Simulation summary

Crystal, Space group, Functional, Remark, Total magnetic moment per atom [μ_B/atom], observed
Rh4Bi3Sb, Pm, r2SCAN meta-GGA, -, 0.00, -
Li3DyS3, Pm, r2SCAN meta-GGA, 4f moments left out, 0.00, -
chalcopyrite AuInS2, -, r2SCAN meta-GGA, -, 0.00, -
Nb5O12, I-4, r2SCAN meta-GGA, -, 0.06, -
Li3PrBi2, P-3m1, r2SCAN meta-GGA, 4f moments left out, 0.00, -
BaHgO2, R-3m, r²SCAN+rVV10, -, 0.00, -
MnTiN2, P2/c, r2SCAN meta-GGA, -, 0.00, -
MoAlSi, P3112, r2SCAN meta-GGA, -, 0.00, -
olivine-type Mg2SnS4, -, r2SCAN meta-GGA, -, 0.00, -
MnGeO4, I41md, r²SCAN+U+rVV10, -, 0.00, -
Ca2PdHg, Fm-3m, DFT (PBE), -, 0.00, -
Hf5Au4Al, P4/n, DFT (PBE), -, 0.00, -
NaNbOCl4, P1, rev-vdW-DF2, -, 0.00, -
SrBe2N2, I4/mcm, r²SCAN+rVV10, -, 0.00, -
Heusler Fe2MnGe, -, DFT (PBE), -, 0.00, "Fe2MnGe (alloy, P63/mmc): saturation moment per atom 1.375 μB (saturation magnetization)"
Pb2(SeO3)(SeO4), P21/m, r²SCANh, -, 0.00, -
AgGe3SbTe5, R3m, r²SCAN+rVV10, -, 0.00, -
LaNiGe, I41md, r2SCAN meta-GGA, -, 0.00, -
NaLaSb, P4/nmm, r2SCAN meta-GGA, the magnetic order is undecided, 0.00, -
SrNi2P4, Fddd, r2SCAN meta-GGA, -, 0.00, -
Cs3Fe2Cl9, P63/mmc, r²SCAN+U+rVV10, -, 0.00, -
Mn2MoO5, I41/amd, r²SCAN+U, -, 0.00, -
Li3YBi2, P-3m1, r²SCAN+rVV10, -, 0.00, -
KSnO2F, P4/mmm, r2SCAN meta-GGA, -, 0.00, -
Hf2GeO6, P-1, DFT (PBE), -, 0.00, -
BaLaCo4P4, P4/mmm, r2SCAN meta-GGA, the magnetic order is undecided, 0.00, -
Rb2LiAlF6, Fm-3m, r2SCAN meta-GGA, -, 0.00, -
Na5LiAs2, P-6m2, DFT (PBE), -, 0.00, -
Cs2AgSbBr6 double perovskite, Fm-3m, HSEsol, -, 0.00, -
NaNb2O4, F-43m, r2SCAN meta-GGA, -, 0.00, -
Li3Nd2LuS6, P-3m1, r2SCAN meta-GGA, 4f moments left out, 0.00, -
NaTi6H2Cl14, P-3m1, r²SCAN+rVV10, the magnetic order is undecided, 0.13, -